Computed values

Q: What does GLLB-SC give for Tl9Sb2AsS9 (P3m1) ((11-20)-plane biaxial strain: +1%)?
A: The calculated band gap is 2.89 eV.

Task: estimate the r2SCAN result for delafossite CuRhO2 (R-3m) (+0.8% uniaxial strain along [1-100]).
Answer: lattice constant a 3.106 Å, lattice constant c 17.03 Å, density 6.983 g/cm³, mean distance to the nearest neighbour 1.887 Å, shortest distance from Cu to its first shell of neighbours 1.832 Å and longest distance from Cu to its first shell of neighbours 1.832 Å
In the lab, unstrained CuRhO2 (R-3m) shows a = 3.075, c = 17.165 Å (diffraction).

Q: What does PBEsol give for TiTaRu2 (P4/mmm)?
A: The mean Fermi velocity is 3.297 10⁵ m/s.

Task: estimate the rev-vdW-DF2 result for PtNiSTe (R3m).
Answer: density of states within about 0.2 eV of the Fermi level 0.684 states/eV per atom and mean Fermi velocity 4.586 10⁵ m/s

Task: estimate the PBEsol result for a sheet of arsenious sulfide.
Answer: electron affinity 4.47 eV

Task: estimate the LDA result for Ir3PdGeSi3 (Pm).
Answer: density of states within about 0.2 eV of the Fermi level 0.239 states/eV per atom

Task: estimate the SevenNet-l3i5 (machine-learned potential) result for HFeO2 (Pmn2_1).
Answer: volume 8.6 Å³/atom
In the lab, HFeO2 (Cmc21) shows a volume of 9.32 Å³/atom (diffraction).

Task: estimate the PBEsol result for CaCo2P2 (I4/mmm).
Answer: energy of formation -0.95 eV/atom